First-principles data

ZnGePAs (I212121) by DFT-r2SCAN => calculated density 4.784 g/cm^3, average nearest-neighbor distance ⟨dNN⟩ 2.375 Å, lattice parameter a 5.535 Å, cell parameter along the b axis 5.574 Å, lattice parameter c 10.98 Å, average nearest-neighbor distance at the 4-coordinate Zn site 2.405 Å
LuWN3 (R3c) by DFT-r2SCAN => calculated density 11.02 g/cm^3, average nearest-neighbor distance ⟨dNN⟩ 1.954 Å, lattice parameter a 5.464 Å, lattice parameter c 14.01 Å, average nearest-neighbor distance at the 6-coordinate Lu site 2.338 Å
ZnAl2HfN4 (I-42m) by DFT-r2SCAN => calculated density 6.201 g/cm^3, average nearest-neighbor distance ⟨dNN⟩ 1.943 Å, lattice parameter a 4.500 Å, lattice parameter c 9.357 Å, average nearest-neighbor distance at the 4-coordinate Hf site 2.042 Å
Ti2CuAl (Amm2) by DFT-r2SCAN => calculated density 4.994 g/cm^3, average nearest-neighbor distance ⟨dNN⟩ 2.558 Å, lattice parameter a 3.994 Å, cell parameter along the b axis 2.992 Å, lattice parameter c 10.37 Å, average nearest-neighbor distance at the 13-coordinate Ti site 2.865 Å
Hg4ZnS2Se3 (Imm2) by DFT-r2SCAN => calculated density 7.310 g/cm^3, average nearest-neighbor distance ⟨dNN⟩ 2.506 Å, lattice parameter a 4.209 Å, cell parameter along the b axis 21.12 Å, lattice parameter c 5.974 Å, average nearest-neighbor distance at the 4-coordinate Hg site 2.633 Å
VPd2 (Immm) by DFT-r2SCAN => calculated density 10.35 g/cm^3, average nearest-neighbor distance ⟨dNN⟩ 2.681 Å, lattice parameter a 2.716 Å, cell parameter along the b axis 3.776 Å, lattice parameter c 8.255 Å, average nearest-neighbor distance at the 12-coordinate V site 2.707 Å [lab value: a = 2.75, b = 3.751, c = 8.25 Å (diffraction, on the paper's own axes)]
In4BiSb3 (P-43m) by DFT-r2SCAN => calculated density 5.950 g/cm^3, average nearest-neighbor distance ⟨dNN⟩ 2.855 Å, lattice parameter a 6.607 Å, average distance from Sb to its 4 nearest neighbors 2.849 Å, average distance from Bi to its 4 nearest neighbors 2.898 Å
HfTiGe2O8 (I-4) by DFT-r2SCAN => calculated density 6.987 g/cm^3, average nearest-neighbor distance ⟨dNN⟩ 1.820 Å, lattice parameter a 4.776 Å, lattice parameter c 10.41 Å, average distance from Hf to its 8 nearest neighbors 2.180 Å, average distance from Ti to its 8 nearest neighbors 2.120 Å
KSbO2 (C2/c) by DFT-r2SCAN => calculated density 4.260 g/cm^3, average nearest-neighbor distance ⟨dNN⟩ 2.149 Å, lattice parameter a 7.876 Å, cell parameter along the b axis 8.315 Å, lattice parameter c 5.588 Å, angle between the a and c axes of the conventional cell 124.7 °
CdPb2As2 (R-3m) by r2SCAN+rVV10 => calculated density 8.517 g/cm^3, average nearest-neighbor distance ⟨dNN⟩ 2.851 Å, lattice parameter a 4.133 Å, lattice parameter c 26.75 Å, average nearest-neighbor distance at the 3-coordinate Pb site 2.843 Å
RuRh4Al5 (P4/m) by DFT-r2SCAN => calculated density 8.161 g/cm^3, average nearest-neighbor distance ⟨dNN⟩ 2.558 Å, lattice parameter a 6.645 Å, lattice parameter c 2.984 Å, average nearest-neighbor distance at the 8-coordinate Ru site 2.548 Å
MgSn2Te3 (P-3m1) by DFT-r2SCAN => calculated density 5.846 g/cm^3, average nearest-neighbor distance ⟨dNN⟩ 3.090 Å, lattice parameter a 4.421 Å, lattice parameter c 10.81 Å, average nearest-neighbor distance at the 6-coordinate Mg site 3.022 Å